Computed values

Crystal, Symmetry, System, Theory, Result, measured
alpha-SnS, Pnma, "sheet, 1 layer", HSE06@PBE, calculated lowest direct bandgap 2.133 eV, "bulk SnS (orthorhombic layered Pmcn, Pnma): smallest direct gap 1.29 eV (300 K, polarised photoluminescence)"
TaNSe, P21/c, -, GGA-PBEsol, a-axis length 5.337 Å; lattice parameter b 5.760 Å; lattice constant c 5.646 Å; density 10.57 g cm⁻³; average nearest-neighbour interatomic distance 2.223 Å; β angle of the conventional unit cell 97.30 °, -
rhombohedral zinc silicon nitride, R3m, -, MACE-MPA-0 (machine-learned potential), cell volume per atom 10.9 Å³ per atom, -
monoclinic SnGeSe2, P21/m, -, rev-vdW-DF2, a-axis length 4.426 Å; lattice parameter b 4.046 Å; lattice constant c 11.39 Å; density 5.689 g cm⁻³; average nearest-neighbour interatomic distance 2.652 Å; β angle of the conventional unit cell 90.78 °, -